Simulation summary

Calculations on AlTi2C MAX phase (P6_3/mmc) with r2SCAN+SOC yield an average DOS within approximately ±0.2 eV of the Fermi level of 0.323 states/eV per atom. With LDA, we obtain for Al2Ti5 (C2/m) (at a pressure of 12 GPa) an average DOS within approximately ±0.2 eV of the Fermi level of 0.943 states/eV per atom. With PBEsol, we obtain for D0a Cu3Ti (-3% axial strain in the [010] direction) an average DOS within approximately ±0.2 eV of the Fermi level of 0.664 states/eV per atom, a total energy per atom referenced to zero strain of 5.465 meV atom⁻¹ and a uniaxial stress (+ tensile, − compressive) of -4.897 GPa. With MS0, we obtain for ZnNiLa2 (Amm2) ((001) biaxial strain, ε = +3%) an average DOS within approximately ±0.2 eV of the Fermi level of 0.917 states/eV per atom and an average Fermi velocity of 2.474 10⁵ m/s. Calculations on W2TiSi2C5 (R3m) (+3% uniaxial strain along [0001]) with MS1 yield an average DOS within approximately ±0.2 eV of the Fermi level of 0.328 states/eV per atom. Calculations on Ti2Au (I4/mmm) with PBEsol yield an average DOS within approximately ±0.2 eV of the Fermi level of 0.504 states/eV per atom, an average Fermi velocity of 3.814 10⁵ m/s, a shear modulus (VRH average) of 54.50 GPa, an E_Hill of 145.8 GPa, a c11 of 224.0 GPa and a c12 of 79.55 GPa. Calculations on rock-salt ZrN ((111) biaxial strain, ε = +1.5%) with LDA yield an average DOS within approximately ±0.2 eV of the Fermi level of 0.321 states/eV per atom, an average Fermi velocity of 10.21 10⁵ m/s, a free-carrier plasma energy averaged over all directions of 8.820 eV, a ħω_p,ab of 8.794 eV, a bare c-axis plasma frequency ωp,c of 8.874 eV and a direction-averaged ρλ of 6.664 10⁻¹⁶ Ω m². When ZrN (Fm-3m) is measured, the plasma energy is 7.35 eV (film, 295 K, Drude-Lorentz fit to published optical spectra) and the plasma energy is 7.66 eV (film, 295 K, Drude-Lorentz fit to published optical spectra). With WC+SOC, we obtain for Pd2Ti (I4/mmm) (+2% axial strain in the [100] direction) an average DOS within approximately ±0.2 eV of the Fermi level of 0.635 states/eV per atom and an average Fermi velocity of 3.348 10⁵ m/s. With MVS, we obtain for In2Au4AsBi (Fmmm) (fixed In2Au4SbBi cell) (remark: doubtful) an average DOS within approximately ±0.2 eV of the Fermi level of 0.443 states/eV per atom. With SCAN+rVV10, we obtain for Ir2LaB2N (I4/mmm) (+1.6% axial strain in the [001] direction) an average DOS within approximately ±0.2 eV of the Fermi level of 0.185 states/eV per atom, a total energy per atom referenced to zero strain of 2.901 meV atom⁻¹ and a uniaxial stress (+ tensile, − compressive) of 4.412 GPa. Calculations on AlCu2Ru (F-43m) with HSE06 yield an average DOS within approximately ±0.2 eV of the Fermi level of 0.228 states/eV per atom, an average Fermi velocity of 7.606 10⁵ m/s, a shear modulus (VRH average) of 68.30 GPa, an E_Hill of 181.5 GPa, a c11 of 218.8 GPa and a c12 of 155.3 GPa. Calculations on W3Ta (P4/mmm) with LDA yield an average DOS within approximately ±0.2 eV of the Fermi level of 0.392 states/eV per atom and an average Fermi velocity of 7.758 10⁵ m/s. Calculations on AlWO4 (Cmmm) (+2% equibiaxial strain in (001), other strain components zero) with LDA yield an average DOS within approximately ±0.2 eV of the Fermi level of 0.236 states/eV per atom, a total energy per atom referenced to zero strain of 14.40 meV atom⁻¹ and an average of the two in-plane principal stresses (tension taken as positive) of 11.79 GPa. Calculations on ZnCuBa4 (P4/mmm) with HSE06 yield an average DOS within approximately ±0.2 eV of the Fermi level of 1.041 states/eV per atom, a shear modulus (VRH average) of 9.78 GPa, an E_Hill of 23.92 GPa, a c11 of 34.35 GPa, a c12 of 4.32 GPa and a c13 of 5.88 GPa. Calculations on InBa3O (Pm-3m) with PBEsol yield an average DOS within approximately ±0.2 eV of the Fermi level of 0.925 states/eV per atom, a shear modulus (VRH average) of 17.52 GPa, an E_Hill of 45.30 GPa, a c11 of 57.12 GPa, a c12 of 26.00 GPa and a c44 of 18.97 GPa. With PBEsol, we obtain for SnY2CaN (P4/mmm) an average DOS within approximately ±0.2 eV of the Fermi level of 0.413 states/eV per atom, a shear modulus (VRH average) of 63.21 GPa, an E_Hill of 151.9 GPa, a c11 of 187.1 GPa, a c12 of 46.94 GPa and a c13 of 38.34 GPa.